DFT results

| formula | symmetry | system | method | volume [Å³ per atom] | measured |
|---|---|---|---|---|---|
| titanium arsenide TiAs | P6̄m2 | (0001) in-plane biaxial strain of -2% | TPSS | 17.0 | - |
| LaRh₂AsP | I4mm | - | rev-vdW-DF2 | 18.5 | - |
| Hg₄CdSeTe₄ | R3m | - | r²SCAN | 34.3 | - |
| ScAsO₄ | Pbcn | - | HISS | 10.6 | - |
| BaPdZn₂Al intermetallic | Imm2 | at p = 2 GPa | BEEF-vdW | 22.0 | - |
| Bi₄As₂Se₃ | P3̄m1 | uniaxial strain ε = -2% along [11̄00] | r2SCAN+D3(BJ) | 27.7 | - |
| scheelite-type ScVO₄ | - | - | r²SCAN | 10.5 | ScVO4 (I41/amd): volume = 11.72 Å³/atom (diffraction) |
| 6H-SiC | P63mc | -0.5% biaxial strain in the (10-10) plane | r²SCAN | 10.2 | unstrained SiC (6-layer polytype, P63mc): volume = 10.36 Å³/atom (diffraction) |
| Ga4Te5Se | Cm | - | LDA | 28.4 | - |
| CdBe₂S₂Se | Imm2 | - | r2SCAN+D4 | 18.1 | - |
| Pb₂Se₃S | R3̄m | - | r²SCAN | 28.9 | - |
| Sc₂MnOs₂Sn intermetallic | P3̄m1 | - | GGA-PBEsol | 16.3 | - |
| Ga₃PSb₂ | P3m1 | - | LDA | 25.0 | - |
| scandium indium yttrium nitride Sc₂InYN₄ | P2/m | - | r²SCAN | 12.6 | - |
| Au₃In intermetallic | Pmm2 | - | GGA-PBEsol | 18.1 | Au3In (Pmmn): volume = 17.98 Å³/atom (diffraction) |
| rubidium zinc antimonide RbZnSb | P6₃/mmc | - | SevenNet-0+D3(BJ) (machine-learned potential) | 32.4 | - |